First-principles data

Within PBEsol+D3(BJ), a nanosheet of Ga₂TeSe (remark: doubtful: it includes the strain energy of another functional's geometry) is found to have a mixing energy relative to isostructural GaTe and GaSe sheets of 12.39 meV atom⁻¹. Within PBEsol, a tetragonal molybdenum digermanide(110) slab (4.7 Å thick layer) (remark: doubtful: it includes the strain energy of another functional's geometry) is found to have a specific surface energy of 1.86 J/m². a Cu₂HfP₂(0001) slab [P-3m1] (18.3 Å thick layer) was studied in r2SCAN, where its density of states within about 0.2 eV of the Fermi energy equals 0.124 states/eV per atom. Within r2SCAN, a Pd₇Se₂(010) slab [P2₁/c] (10.7 Å thick layer) is found to have an E_vac − E_F of 4.82 eV. Within r²SCAN+rVV10, Na2Se2S [Cmc21] is found to have an electron band mass of 0.39 mₑ. Within PBE0@PBE, a layered alpha-lithium aluminum oxide(11-20) slab (7.0 Å thick layer) is found to have an EA of 1.68 eV. Within PET-OMat-S (machine-learned potential), a neutral Zr vacancy in Zr2Ti3N5 [R-3m] (40-atom cell, from the pure elements) is found to have a defect formation enthalpy ΔH_f of 2.75 eV. CaCdSn₄Cu₂O₈ [I4mm] was studied in r²SCAN+D3(BJ), where its volume per atom equals 14.5 Å³ per atom. Within PBE, a WMo(010) slab [Cmmm] (6.7 Å thick layer) is found to have a specific surface energy of 3.11 J/m². Within PBE+D3(BJ), a nanosheet of In₂TeSe [R3m] (1-layer slab) (remark: doubtful) is found to have an EA of 4.46 eV. A neutral Ga vacancy defect (site 4 of 4) in Ga₄Te₂SeS [P3m1] (relative to the pure elements, supercell of 32 atoms) was studied in PBE+D3(BJ), where its defect formation enthalpy ΔH_f equals 1.84 eV. Within r2SCAN, a PtNiGeSi(010) slab [P2₁/m] (5.4 Å thick layer) is found to have an E_vac − E_F of 4.79 eV. A neutral Sn vacancy (site 3 of 3) in Sn3GeO8 [Pmmm] (24-atom cell) was studied in r2SCAN, where its M_tot per cell equals 4 Bohr magnetons and its maximum spin magnetic moment on a single atom equals 0.514 Bohr magnetons. Within PET-MAD-S 1.6+D3(BJ) (machine-learned potential), Cu2WS2Se2 [Fmm2] (remark: without LO-TO splitting) is found to have a highest phonon wavenumber at q = 0 (without LO–TO splitting) of 436 cm⁻¹. Within r²SCAN0, ScIn₂GaN₄ [R-3m] is found to have a calculated band-gap energy of 3.42 eV. A neutral S vacancy defect (site 8 of 8) in HfZrSn₄S₈Se₄ [P1] (cell size N_atoms = 36) was studied in r²SCAN+D3(BJ), where its calculated widest band gap in the vicinity of the Fermi level equals 0.740 eV and its calculated occupied-unoccupied gap equals 0.740 eV. Within r2SCAN, GaBAl₂As₂Sb₂ [Cm] is found to have an electron band mass of 0.08 mₑ. a PdNiSi₂(001) slab [P2₁/m] (11.7 Å thick layer) was studied in PBEsol, where its ⟨d_NN⟩ equals 2.310 angstrom, its vertical distance between the film's topmost and bottommost nuclei equals 10.46 angstrom and its closest atom–atom distance equals 2.264 angstrom. Within PBEsol, α-gallium(III) oxide is found to have a volume per atom of 9.7 Å³ per atom. Measurements on Ga2O3 (C2/m) find a volume of 10.44 Å³/atom (273 K, diffraction). Within PBE, a neutral C vacancy defect (site 3 of 3) in Zr₄WC₅ [R-3m] (cell size N_atoms = 30) is found to have an average outward movement of the atoms coordinating the defect site of 0.177 angstrom and a largest displacement magnitude among host-lattice atoms of 0.276 angstrom. Ni substituting for Au in Na3AuS2 [R-3c] (1 in 4) was studied in PBEsol, where its substitution energy equals 1.07 eV. Within rev-vdW-DF2, a sheet of TlAlBr4 [C2/m] (2 layers) is found to have an EA of 4.06 eV. Within r2SCAN, a zircon-type BVO(110) slab (10.5 Å thick layer) is found to have an EA of 5.17 eV. Within PET-OMat-S (machine-learned potential), Fe₅Co₂Ni₃ [P4/mmm] is found to have a C44 of 99.78 GPa and a ν (Hill average) of 0.323. An O dopant on a C site in Zr₂TaC [P6₃/mmc] (12.5% O doping) was studied in PBEsol, where its density of states within about 0.4 eV of the Fermi energy equals 0.815 states/eV per atom. Within PBEsol, a neutral Ge-on-Si antisite defect in Si₂CGe [P-4m2] (biaxial ε_∥ = -1%, (001) plane in the ordered lattice's basis, cell size 32 atoms, μ_i at pure-element values) (remark: doubtful: it includes the strain energy of another functional's geometry) is found to have a defect formation enthalpy ΔH_f of 0.52 eV. PbHgTe₂ [R3m] was studied in PW91, where its electron band mass equals 0.28 mₑ. The (100) surface of In2AlAs3 [I-4m2] (8.5 Å film) was studied in PBE, where its specific surface energy equals 0.51 J/m². A neutral Ta vacancy in Ba2AlTaO6 [Fm-3m] (40-atom cell) was studied in PBEsol, where its M_tot per cell equals 5 Bohr magnetons and its maximum spin magnetic moment on a single atom equals 0.414 Bohr magnetons. W₂Re₂S₄Te₃Se [Pm] was studied in PBE (remark: doubtful: it includes the strain energy of another functional's geometry), where its heat of formation equals -0.26 eV/atom. Within PBE, a Pb dopant on a Sn site in HfSnO₄ [Pmn2₁] (1-in-4 replacement) is found to have a substitution energy of 2.58 eV. Within PET-OMAD-S (machine-learned potential), a nanosheet of MoSSe [Cm] (1-layer slab) (remark: doubtful: it includes the strain energy of another functional's geometry) is found to have a heat of formation of -0.83 eV/atom.